{"compound": "CoRu", "space_group": "R-3m", "method": "MACE-MPA-0 (machine-learned potential)", "remark": "not the ground state", "volume [Å³ per atom]": 12.6}
{"compound": "zhangpeishanite (BaFCl)", "method": "PBE", "volume [Å³ per atom]": 24.0, "experiment": "volume = 23.56 Å³/atom (diffraction)"}
{"compound": "AgAuSn8", "space_group": "C222", "method": "PBEsol", "volume [Å³ per atom]": 26.4}
{"compound": "AlB7N8", "space_group": "Cmm2", "system": "-1% [100] uniaxial strain", "method": "PBE+D3(BJ)", "volume [Å³ per atom]": 9.3}
{"compound": "Hf3Zr2N5", "space_group": "R-3m", "method": "PET-OMAD-S (machine-learned potential)", "volume [Å³ per atom]": 11.5}
{"compound": "LiAg3O2", "space_group": "Ibam", "system": "biaxial ε_∥ = +1.5%, (001) plane", "method": "PET-OMAD-S (machine-learned potential)", "volume [Å³ per atom]": 13.9, "experiment": "unstrained LiAg3O2 (Ibam): volume = 14.10 Å³/atom (diffraction)"}
{"compound": "Hg5S4Se", "space_group": "Imm2", "method": "PBEsol", "volume [Å³ per atom]": 26.2}
{"compound": "Mg2ZnO3", "space_group": "C2/m", "method": "MACE-MPA-0 (machine-learned potential)", "volume [Å³ per atom]": 9.8}
{"compound": "NbW2MoSe8", "space_group": "Imm2", "system": "under 4.5 GPa", "method": "LDA", "volume [Å³ per atom]": 18.6}
{"compound": "ScInSe3", "space_group": "Cm", "method": "MACE-MPA-0 (machine-learned potential)", "volume [Å³ per atom]": 25.8}
{"compound": "RbLaS2", "space_group": "R-3m", "method": "PBE", "volume [Å³ per atom]": 31.1, "experiment": "volume = 30.54 Å³/atom (293 K, diffraction)"}
{"compound": "WSnS4", "space_group": "P3m1", "method": "LDA", "volume [Å³ per atom]": 19.1}